Formula & Space group & Case & Functional & Result & measured \\
\hline
Tb$_{2}$NiIr & Pmc2$_{1}$ & - & r²SCAN & density 11.37 g/cm3; total DOS at the Fermi energy 0.609 per eV per atom & - \\
KHf3Sb2 & P4/mmm & - & r2SCAN+rVV10 & net magnetization 0.00 μ_B/atom & - \\
GaAs with Be impurities at 10^18.8 cm⁻³, grown at 800 °C under conditions corresponding to 0.45 on a scale from anion-poor (0) to anion-rich (1) & - & - & r2SCAN & log10 of the hole concentration in cm⁻³ 18.80; common logarithm of the solubility per cubic centimeter 20.52; chemical potential excess over saturation -0.817 eV & - \\
Ge$_{6}$XeO$_{12}$ & I-43m & - & HSE & computed electronic band gap 5.27 eV & - \\
4H-plumbous iodide & P6$_{3}$mc & - & HSE & computed electronic band gap 2.94 eV & PbI2 (P63mc): band gap 2.44 eV (nanostructure, 27 nm, band-edge photoluminescence peak wavelength) \\
beryllium-doped CuGaSe$_{2}$ with a dopant concentration of 10^17.9 cm⁻³, annealed at 400 °C after growth at 900 °C, an anion share of 1, a copper share of 1 and a hydrogen partial pressure of 10^−2 bar & - & - & HSE (33% exact exchange) defect energies with mass action & common logarithm of the compensating charge per cubic centimetre 17.59; chemical potential excess over saturation -0.703 eV & - \\
LuMg$_{2}$ & P4/nmm & - & GGA-PBE & heat of formation -0.03 eV per atom & - \\
Ag$_{2}$ZnCl$_{4}$ & Fd-3m & - & r2SCAN+rVV10 & density 4.46 g/cm3; formation energy with respect to competing phases 14 meV atom⁻¹; cohesive energy (E$_{coh}$) 2.88 eV per atom & - \\
perovskite potassium magnesium hydride & - & - & r²SCAN & heat of formation -0.36 eV per atom & - \\
(101)-oriented ZrGa$_{3}$ surface & I4/mmm & - & r²SCAN & specific surface energy 1.29 J m-2 & - \\
GaSb doped to 10^19.38 cm⁻³ with zinc, grown at 700 °C in 10^−1 bar of hydrogen with the anion chemical potential a fraction 1 of the way from the anion-poor to the anion-rich limit, and subsequently annealed at 450 °C & - & - & r2SCAN & log10 of the hole concentration in cm⁻³ 19.38; common logarithm of the compensating charge per cubic centimetre 15.22; common logarithm of the solubility per cubic centimeter 20.84; chemical potential excess over saturation -0.839 eV & - \\
DyTi$_{2}$Ga$_{4}$ & I4/mmm & - & r²SCAN & heat of formation -0.61 eV per atom & - \\
LiLaS$_{2}$ & R-3m & - & r2SCAN+rVV10 & heat of formation -1.95 eV per atom & - \\
Ti2N2Se & P-3m1 & - & r2SCAN, with faces that PET-OMat relaxed and DFT didn't & E$_{f}$ of a 5 nm particle (ML-relaxed slabs, no DFT relaxation) -1.445 eV per atom & - \\
Yb2Pd2Cd & P4/mbm & (100) surface & r2SCAN+rVV10 & specific surface energy 1.29 J m-2 & - \\
(10-10)-oriented PdAgSn$_{2}$ surface & P-3m1 & - & RPBE & carbon adsorption energy calculated with the RPBE functional 4.13 eV; RPBE E$_{ad}$(CH$_{3}$) 0.85 eV; C adsorption energy minus CH$_{3}$ adsorption energy (RPBE) 3.28 eV & - \\